In the lab, CrN (Fm-3m) shows an ordered moment of 2.4 μB (for Cr, in the orthorhombic phase below the Néel point, by neutron diffraction). At the PBEsol level, rock-salt chromium nitride (remark: not the ground state) shows a DOS within ~0.2 eV of E$_F$ of 1.243 states/eV per atom, an avg. Fermi velocity v$_F$ of 2.419 10⁵ m/s, a spin polarization near the Fermi level of 57.29 %, a maximum spin magnetic moment on a single atom of 1.849 μB, an E$_{MCA}$ (positive: easy axis, negative: easy plane) of 0.000 meV/atom and a magnetocrystalline anisotropy energy density (positive for an easy axis) of 0.000 MJ/m³. At the HSE06 level, Pb incorporated on the Ag sublattice in Ag$_2$GeS$_3$ (Cm) (1 out of 12) (remark: doubtful: it includes the strain energy of another functional's geometry) shows a ΔE$_{sub}$ of 0.87 eV. At the HSE06 level, Mg$_4$RuRhIrAu (P2/m) (remark: doubtful: it includes the strain energy of another functional's geometry) shows a ΔH$_{mix}$ relative to Mg$_4$Rh$_2$IrAu (R$\bar{3}$m) and Mg$_4$Ru$_2$IrAu (R$\bar{3}$m) of 0.717 meV/atom. At the r²SCAN level, a neutral Sc monovacancy (next to 2 Pt) in Sc$_2$IrPtIn$_4$ intermetallic (Amm2) (cell size N$_{atoms}$ = 24) shows a largest displacement of a host atom of 0.271 Å.